DFT results

| Formula | Symmetry | Method | Remark | Maximum zone-center phonon frequency (no LO-TO splitting) [cm^-1] | lab value |
|---|---|---|---|---|---|
| Ti3SnO8 | P2 | hybrid DFT (HSE06) | without LO-TO splitting | 821 | - |
| monoclinic Rb3GaO3 | C2/m | r2SCANh | without LO-TO splitting | 645 | - |
| orthorhombic GaAlO3 | Pna21 | r2SCAN+rVV10 | without LO-TO splitting | 863 | - |
| rhombohedral Mn3WO6 | R-3 | r2SCAN+U+rVV10 | without LO-TO splitting | 809 | - |
| tetragonal ordered AlSb0.5P0.5 | I-42d | DFT (r2SCAN) | without LO-TO splitting | 417 | - |
| magnesiochromite (MgCr2O4) | - | r2SCAN+U | without LO-TO splitting | 682 | highest zone-centre phonon = 684 cm⁻¹ (single crystal, Raman) |
| monoclinic KLa2NbO6 | C2/m | hybrid DFT (HSE06) | without LO-TO splitting | 811 | - |
| ZnMoO4 | P2/c | DFT (r2SCAN) | without LO-TO splitting | 878 | highest zone-centre phonon = 878 cm⁻¹ (powder, FT-Raman) |
| orthorhombic LiMo2O4 | Imma | r2SCAN+U | without LO-TO splitting | 587 | - |
| monoclinic Sr2YOsO6 | P21/c | DFT (r2SCAN) | without LO-TO splitting | 784 | - |
| half-Heusler NbCoGe | - | DFT (r2SCAN) | without LO-TO splitting | 280 | - |
| monoclinic BaSi(PO4)2 | C2/m | r2SCAN0 | without LO-TO splitting | 1259 | - |
| KC2O2N5 | P21/c | DFT (r2SCAN) | without LO-TO splitting | 1642 | - |
| orthorhombic NdGaO3 | Pnma | r2SCANh | without LO-TO splitting | 712 | - |
| tetragonal Ag2CdSiSe4 | I-42m | r2SCANh | without LO-TO splitting | 417 | - |
| tetragonal Ag2BeSiS4 | I-4 | r2SCAN+rVV10 | without LO-TO splitting | 531 | - |
| rhombohedral ordered Hg0.5Cd0.5Te | R3m | HSE06+D3 | without LO-TO splitting | 155 | - |
| trigonal ordered Mg0.2Zn0.8Te | P3m1 | HSEsol | without LO-TO splitting | 303 | - |
| triclinic ordered Ba4.5Ca1.5La2Fe4O15 | P1 | r2SCAN+U | without LO-TO splitting | 718 | - |
| trigonal AgScSe2 | P-3m1 | r2SCANh | without LO-TO splitting | 274 | - |
| monoclinic Li2Cr2O7 | C2/c | DFT (r2SCAN) | without LO-TO splitting | 1052 | - |
| monoclinic InAlTe3 | Cc | DFT (r2SCAN) | without LO-TO splitting | 345 | - |
| Ba3Al2Sb4 | Pnma | HSEsol | without LO-TO splitting | 330 | - |
| tetragonal ordered Sr0.5Ca0.5O | P4/mmm | r2SCAN0 | without LO-TO splitting | 398 | - |